Calculated properties

Q: What does r²SCAN give for UWN2 in Pnma, orthorhombic?
A: The net magnetization is 0.47 μB per atom.

Q: What does r²SCAN give for CsCoS2 in Immm, orthorhombic?
A: The average volume per atom is 28.8 Å3/atom.

Task: estimate the GGA-PBE result for K3CoO2 in P42/mnm, tetragonal.
Answer: largest local moment 1.57 μB, magnetisation μ0M 0.17 T and energy by which FM order is favored over the best competing order 0.0 meV per magnetic atom

Q: What does r2SCAN+D4 give for BiBr3 in C2/m?
A: The net magnetization is 0.00 μB per atom.

Task: estimate the GW (G₀W₀@r2SCAN) result for Cs2Au2Bi in P-3m1, trigonal (start: r²SCAN).
Answer: calculated electronic band gap 2.05 eV

Task: estimate the r2SCAN+U result for CoMnFeO4 in P4122, tetragonal.
Answer: largest local moment 3.74 μB, magnetisation μ0M 0.31 T and energy by which FM order is favored over the best competing order -157 meV per magnetic atom

Q: What does r²SCAN give for Li2BaF4 in P6322, hexagonal?
A: The mass per unit volume is 3.74 g/cm3 and the E_coh is 4.77 eV atom⁻¹.

Task: estimate the r2SCAN+rVV10 result for Bi2O3 in Pnma, orthorhombic.
Answer: average volume per atom 17.0 Å3/atom
In experiments on Bi2O3 (P-421c), the volume is 16.91 Å³/atom (diffraction).